{"formula": "MgTi₁₁Si₈", "sg": "P4/m, tetragonal", "case": "+0.8% biaxial strain in the (001) plane", "xc": "DFT (r2SCAN)", "density of states within about 0.4 eV of the Fermi energy [states/eV per atom]": 0.685}
{"formula": "Mg₃ZnO₄", "sg": "P4/mmm, tetragonal", "xc": "PW91", "remark": "doubtful: it includes the strain energy of another functional's geometry", "enthalpy of formation [eV per atom]": -2.46}
{"formula": "W2Ti2S7Se", "sg": "Cm", "xc": "rev-vdW-DF2", "theoretical band gap [eV]": 0.00}
{"formula": "WMoS₃Se", "sg": "Cm, monoclinic", "case": "-1.5% biaxial strain in the (100) plane", "xc": "HSE06@PBE", "theoretical band gap [eV]": 1.29}
{"formula": "SrCaZr₂O₆", "sg": "P4/mmm, tetragonal", "xc": "DFT (PBE)", "unit-cell parameter a [angstrom]": 4.157, "unit-cell parameter c [angstrom]": 8.312, "ρ [g/cm³]": 4.696, "mean NN distance [angstrom]": 2.244}
{"formula": "Mg₂CdHgTe₄", "sg": "Cm, monoclinic", "case": "-1.5% biaxial strain in the (001) plane", "xc": "mBJ", "theoretical direct gap E_g,dir [eV]": 1.775}
{"formula": "MgMn₆Sn₆", "sg": "P6/mmm, hexagonal", "case": "spins alternating (0001) planes", "xc": "DFT (r2SCAN)", "average volume per atom [Å^3/atom]": 18.7}
{"formula": "Ga₂TeSe", "sg": "R3m, rhombohedral", "case": "-2.25% biaxial strain in the (0001) plane, other dimensions held", "xc": "MACE-MPA-0+D3(BJ) (machine-learned potential)", "remark": "without LO-TO splitting", "top zone-centre optical mode [1/cm]": 278}
{"formula": "IrCuAl", "sg": "F-43m", "xc": "DFT (PBEsol)", "density of states within about 0.2 eV of the Fermi energy [states/eV per atom]": 0.446, "mean Fermi velocity ⟨v_F⟩ [10⁵ m/s]": 4.967}
{"formula": "Ge₂ScSbTe₅", "sg": "Cm, monoclinic", "xc": "hybrid DFT (HSE06)", "theoretical band gap [eV]": 0.57}
{"formula": "V₃GeN", "sg": "Cmcm, orthorhombic", "xc": "DFT (PBEsol)", "theoretical band gap [eV]": 0.00}
{"formula": "TeO₂Se", "sg": "P4/mmm, tetragonal", "xc": "HSE03", "theoretical band gap [eV]": 0.00}
{"formula": "SnSi₅C₆", "sg": "P3m1, trigonal", "case": "-3% biaxial strain in the (0001) plane", "xc": "GFN1-xTB (tight binding)", "hole effective mass (harmonic mean over directions) [m0]": 1.273}
{"formula": "BaRu2P2", "sg": "I4/mmm", "xc": "RPBE", "average volume per atom [Å^3/atom]": 20.7}
{"formula": "HfZr₂O₆", "sg": "Immm, orthorhombic", "xc": "RPBE", "electron effective mass m* [m0]": 0.86}
{"formula": "InAl2P3", "sg": "Pmm2", "case": "+1% uniaxial strain along [010]", "xc": "DFT (PBE)", "average volume per atom [Å^3/atom]": 22.6}
{"formula": "Ag₂CuIn", "sg": "Pmn2₁, orthorhombic", "xc": "PBE+D3", "average volume per atom [Å^3/atom]": 17.1}
{"formula": "CoAu₂Cu", "sg": "C2/m, monoclinic", "case": "-1% biaxial strain in the (100) plane", "xc": "RPBE", "density of states within about 0.2 eV of the Fermi energy [states/eV per atom]": 0.951, "mean Fermi velocity ⟨v_F⟩ [10⁵ m/s]": 2.819, "spin polarization P close to the Fermi level [%]": -70.80, "maximum atom-resolved spin moment [μB]": 1.853, "total energy per atom referenced to zero strain [meV/atom]": 2.470, "half-trace of the in-plane stress tensor (compression negative) [GPa]": -2.607}
{"formula": "CdSn2O3", "sg": "C2/m", "case": "-1.2% uniaxial strain along [010]", "xc": "r2SCAN+D3(BJ)-ATM", "hole effective mass (harmonic mean over directions) [m0]": 1.663, "total energy per atom referenced to zero strain [meV/atom]": 1.244, "uniaxial normal stress (compression negative) [GPa]": -1.910}
{"formula": "Li₃Co₃VO₈", "sg": "C2/m, monoclinic", "xc": "DFT (r2SCAN)", "maximum atom-resolved spin moment [μB]": 0.940}
{"formula": "natisite-type Li₂TiSiO₅", "case": "+0.75% biaxial strain in the (001) plane", "xc": "rigid-ion Morse (force field)", "remark": "doubtful: it relaxed to a cell whose proportions differ from the given one's by over 8%", "total energy per atom referenced to zero strain [meV/atom]": 0.805, "half-trace of the in-plane stress tensor (compression negative) [GPa]": 1.765}
{"formula": "2H-GaP", "xc": "PET-MAD-S 1.6 (machine-learned potential)", "average volume per atom [Å^3/atom]": 20.2, "experiment": "GaP (F-43m): volume = 20.24 Å³/atom (diffraction)"}
{"formula": "HfMoTiN₃", "sg": "Imm2, orthorhombic", "case": "+3% biaxial strain in the (001) plane", "xc": "DFT-LDA", "theoretical band gap [eV]": 0.00}
{"formula": "TaC", "sg": "P63/mmc", "case": "started as NiAs type", "xc": "DFT (PBEsol)", "theoretical band gap [eV]": 0.00}